Calculated properties

When Ca2RhPt3 (space group R-3m) is calculated with rev-vdW-DF2, the volume is 18.4 Å³/atom.

When HgCdSe2 (space group R3m, rhombohedral) is calculated with MACE-MPA-0 (machine-learned potential), the formation energy is -0.43 eV/atom.

When Hg3S2Se (space group R3m) is calculated with SevenNet-0 (machine-learned potential), the volume is 28.3 Å³/atom.

When Pt4Pd6LiZn (space group I4/mmm) is calculated with r²SCAN, the computed band gap is 0.00 eV.

We ran MS-PBEl on NbPtGa (space group F-43m, cubic) (+1% strain applied along the [001] axis) and found that its volume is 18.1 Å³/atom.

When Tl3BiS4 (space group I4/mmm) is calculated with HSE, the density of states within about 0.2 eV of the Fermi level is 0.369 states/eV per atom.

We ran GGA-PBEsol on Ta3In (space group P4/mmm) (+2.4% uniaxial strain along [001], other dimensions held) and found that its resistivity times mean free path, ρλ (in the basal plane) is 13.52 10⁻¹⁶ Ω m², its resistivity times mean free path, ρλ (along c) is 34.59 10⁻¹⁶ Ω m², its energy relative to the unstrained cell is 6.599 meV/atom and its uniaxial stress, positive in tension is 4.755 GPa.

When Ti4N (space group Cmmm, orthorhombic) is calculated with r2SCAN+rVV10, the formation energy is -0.88 eV/atom.

We ran rSCAN on AlBAsSb (space group Pmm2, orthorhombic) and found that its density of states within about 0.2 eV of the Fermi level is 0.036 states/eV per atom.

We ran rVV10 on Sb6S3Se2Te4 (space group Cm, monoclinic) and found that its shortest distance from Te to its first shell of neighbours is 3.008 Å and its longest distance from Te to its first shell of neighbours is 3.223 Å.

We ran r²SCAN on Pd3Al (space group I4/mcm, tetragonal) and found that its lattice constant a is 5.370 Å, its lattice constant c is 8.077 Å, its density is 9.874 g/cm³ and its mean distance to the nearest neighbour is 2.557 Å.

When AuRhS2 (space group R-3m, rhombohedral) is calculated with r²SCAN, the formation energy is -0.51 eV/atom.

When TaW4N5 (space group Amm2) is calculated with GGA-PBEsol, the lowest optical phonon at the zone centre (negative if imaginary) is 72.66 cm⁻¹, the electron-phonon coupling constant λ is 1.254 and the electrons' mean free path at 300 K is 2.393 nm.

When ZrMoGe2Sb2 (space group P4mm, tetragonal) is calculated with HSE, the volume is 19.2 Å³/atom.

We ran GGA-PBEsol on V3Mo2Rh (space group P4/mmm, tetragonal) and found that its density of states within about 0.2 eV of the Fermi level is 0.829 states/eV per atom, its shear modulus (Hill average) is 70.42 GPa, its Young's modulus (Hill average) is 192.7 GPa, its elastic constant C11 is 393.8 GPa, its elastic constant C12 is 187.7 GPa and its elastic constant C13 is 151.6 GPa.

We ran LDA on NbPt3S8 (space group P-3m1) (remark: doubtful: it relaxed to a cell whose proportions differ from the given one's by over 8%) and found that its bulk modulus is 59 GPa.

When Sc3Co2Ga (space group P4/mmm, tetragonal) is calculated with PBEsol+SOC, the magnetic moment is 0.10 μB/atom.

We ran HSE06+D3(BJ) on 1T-PdSe2 (space group P-3m1, trigonal) and found that its density of states within about 0.2 eV of the Fermi level is 0.306 states/eV per atom and its mean Fermi velocity is 5.949 10⁵ m/s.

When AgInZrSe3 (space group P21/m) is calculated with PET-MAD-S 1.6 (machine-learned potential), the shear modulus (Hill average) is 13.47 GPa, the Young's modulus (Hill average) is 35.43 GPa, the highest zone-centre vibration of the computed cell is 230.5 cm⁻¹, the Poisson's ratio (Hill average) is 0.315, the longitudinal speed of sound in a polycrystal is 2.885 km/s and the transverse speed of sound in a polycrystal is 1.500 km/s.

We ran LDA on LuScTe (space group P4/nmm) and found that its formation energy is -0.87 eV/atom.

When BeCd2ZnSe4 (space group R3m, rhombohedral) (in the BeCd2ZnS4 lattice) is calculated with GGA-PBEsol, the computed smallest direct gap is 1.164 eV.

We ran LAK on CaScCu2Si2 (space group P-3m1, trigonal) and found that its volume is 18.0 Å³/atom.

We ran PET-OMat-S (machine-learned potential) on Ca3WO6 (space group P2_1/c, monoclinic) (biaxially strained by +1.2% in the (100) plane) and found that its volume is 13.6 Å³/atom. In the lab, unstrained Ca3WO6 (P21/c) shows a volume of 12.91 Å³/atom (diffraction).

We ran GGA-PBEsol on BaTiF6 (space group Cmme, orthorhombic) and found that its computed smallest direct gap is 4.138 eV.

When Ga5PSb4 (space group I-4, tetragonal) is calculated with GGA-PBEsol, the bulk modulus is 57 GPa.

When NaLi3Sr2O4 (space group Cm, monoclinic) is calculated with mTASK, the electron effective mass is 0.84 m_e.

When BN (space group Fmm2, orthorhombic) (at 2 GPa) is calculated with LDA, the computed band gap is 3.01 eV. Measurements on BN (hexagonal, P63/mmc) at ambient pressure find a band gap of 5.9 eV (direct).

We ran PET-MAD-S 1.6 (machine-learned potential) on InGaAlBAs2N2 (space group P1) and found that its formation energy is -0.31 eV/atom.

We ran HSE on rutile HfO2 ((001)-plane biaxial strain: +2%, cell clamped out of plane) and found that its computed band gap is 5.47 eV. In the lab, unstrained HfO2 (phase not stated) shows a band gap of 5.9 eV.

When Rb2N2F (space group C2/m) is calculated with AM05, the density of states within about 0.4 eV of the Fermi level is 0.423 states/eV per atom.

When Cd3Hg2Se5 (space group R3m) (+0.5% biaxial strain in the (10-10) plane) is calculated with CAM-B3LYP+SOC, the computed smallest direct gap is 2.731 eV.

When CuPdP (space group P4/nmm, tetragonal) is calculated with HSE, the computed band gap is 0.00 eV.